At the HSE06 level, F incorporated on the O sublattice in tetragonal Ca<sub>4</sub>AsBiO (I4mm, No. 107) (1 out of 5) shows a calculated largest eigenvalue gap in the neighborhood of the Fermi level of 1.734 eV and a calculated highest occupied to lowest unoccupied eigenvalue gap of 0.000 eV.

According to HSE03, cubic magnesium germanide has a calculated largest eigenvalue gap in the neighborhood of the Fermi level of 0.387 eV and a calculated highest occupied to lowest unoccupied eigenvalue gap of 0.387 eV. Measurements on it find a band gap of 0.57 eV (0 K, indirect).

According to HSE06, Te incorporated on the In sublattice in wurtzite indium phosphide (P6<sub>3</sub>mc, No. 186) (1 out of 24) has a calculated largest eigenvalue gap in the neighborhood of the Fermi level of 0.816 eV, a calculated highest occupied to lowest unoccupied eigenvalue gap of 0.816 eV, a net spin magnetic moment per cell of 1 μB and a maximum site-projected spin moment of 0.278 μB. Experimentally, InP (P63mc) has a band gap of 1.42 eV (nanostructure, 300 K, photoluminescence).

At the HSE06+D3(BJ) level, Bi substituting for S (site 1 of 4) in AuAsS4 (P-1) (1 in 24) shows a calculated largest eigenvalue gap in the neighborhood of the Fermi level of 1.291 eV and a calculated highest occupied to lowest unoccupied eigenvalue gap of 0.000 eV.

At the r2SCAN level, Lu incorporated on the Y sublattice in cubic YGaF<sub>6</sub> (Fm-3m, No. 225) (1 out of 8) shows a calculated largest eigenvalue gap in the neighborhood of the Fermi level of 7.024 eV and a calculated highest occupied to lowest unoccupied eigenvalue gap of 7.024 eV.

At the GAM level, Mo incorporated on the Ga sublattice in 3R-copper gallium oxide (14.3% Mo-doped) (remark: doubtful) shows a calculated largest eigenvalue gap in the neighborhood of the Fermi level of 0.414 eV. As measured, undoped CuGaO2 (R-3m) has a band gap of 2.55 eV (powder, optical absorption).

At the r2SCAN level, a neutral La vacancy defect (site 1 of 2) in rhombohedral SrLa<sub>2</sub>ZrO<sub>6</sub> (R3, No. 146) (simulation box of 70 atoms) shows a calculated largest eigenvalue gap in the neighborhood of the Fermi level of 3.448 eV and a calculated highest occupied to lowest unoccupied eigenvalue gap of 1.204 eV.

At the HISS+SOC level, Cl incorporated on the Br sublattice (2-fold site) in monoclinic Ag<sub>2</sub>PbBr<sub>4</sub> (C2/m, No. 12) (1 out of 16) shows a calculated largest eigenvalue gap in the neighborhood of the Fermi level of 3.407 eV and a calculated highest occupied to lowest unoccupied eigenvalue gap of 3.407 eV.

At the HSEsol level, monoclinic ZnN<sub>6</sub> (C2, No. 5) shows a calculated largest eigenvalue gap in the neighborhood of the Fermi level of 5.089 eV and a calculated highest occupied to lowest unoccupied eigenvalue gap of 5.089 eV.

At the BEEF-vdW level, a neutral Lu-on-Sc antisite in a sheet of LuScS<sub>2</sub>Br<sub>2</sub> (simulation box of 36 atoms) shows a calculated largest eigenvalue gap in the neighborhood of the Fermi level of 2.433 eV and a calculated highest occupied to lowest unoccupied eigenvalue gap of 2.433 eV.

According to DSH, trigonal NaAcFeH<sub>6</sub> (P3m1, No. 156) has a calculated largest eigenvalue gap in the neighborhood of the Fermi level of 5.245 eV and a calculated highest occupied to lowest unoccupied eigenvalue gap of 5.245 eV.

At the TASK level, monoclinic Sb<sub>3</sub>O<sub>4</sub>Cl (P2/c, No. 13) shows a calculated largest eigenvalue gap in the neighborhood of the Fermi level of 4.165 eV and a calculated highest occupied to lowest unoccupied eigenvalue gap of 4.165 eV.

At the TM level, monoclinic lanthanum metaborate (LaB<sub>3</sub>O<sub>6</sub>) (C2/c, No. 15) shows a calculated largest eigenvalue gap in the neighborhood of the Fermi level of 5.143 eV and a calculated highest occupied to lowest unoccupied eigenvalue gap of 5.143 eV.

According to HSE06, a neutral O vacancy defect (next to 2 Fe and 1 Hf) in orthorhombic PbFe<sub>2</sub>HfO<sub>6</sub> (Amm2, No. 38) (simulation box of 30 atoms) (remark: not the ground state) has a calculated largest eigenvalue gap in the neighborhood of the Fermi level of 2.143 eV, a calculated highest occupied to lowest unoccupied eigenvalue gap of 2.143 eV, a net spin magnetic moment per cell of 28 μB and a maximum site-projected spin moment of 3.965 μB.

According to HSE06, Ge incorporated on the Al sublattice (site 1 of 2) in trigonal ScAlN<sub>2</sub> (P3m1, No. 156) (1 out of 8) has a calculated largest eigenvalue gap in the neighborhood of the Fermi level of 3.985 eV and a calculated highest occupied to lowest unoccupied eigenvalue gap of 0.000 eV.

According to PBEsol, Sn substituting for In (site 2 of 2) in Gd3InO6 (R-3) (1 in 4) has a calculated largest eigenvalue gap in the neighborhood of the Fermi level of 2.282 eV and a calculated highest occupied to lowest unoccupied eigenvalue gap of 0.000 eV.